We ran DFT (PBEsol) on TaCo2Al5 (space group No. 139) (at 3 GPa) and found that its volume is 13.2 Å³/atom.
When EuSrTi2O6 (space group No. 121) is calculated with PBEsol+SOC, the net magnetic moment is 0.67 μB/atom.
When PtCo4Pd (space group P3m1) is calculated with EAM (force field), the shear modulus (Hill average) is 60.04 GPa, the Young's modulus (Hill average) is 164.0 GPa, the elastic constant C11 is 285.1 GPa, the elastic constant C12 is 180.6 GPa, the elastic constant C13 is 146.1 GPa and the elastic constant C33 is 314.7 GPa.
We ran r2SCAN+D3(BJ) on C6H8N2O2 (space group No. 14) (-1.2% biaxial strain in the (001) plane) and found that its lattice constant a is 3.912 Å, its lattice constant b is 8.783 Å, its lattice constant c is 8.948 Å, its density is 1.548 g/cm³, its mean distance to the nearest neighbour is 1.162 Å and its shortest distance from N to its first shell of neighbours is 1.286 Å. In experiments on C6H8N2O2 (P21/c), a = 3.997, b = 8.918, c = 8.925 Å (single crystal, 173 K, single-crystal X-ray diffraction, on the paper's own axes).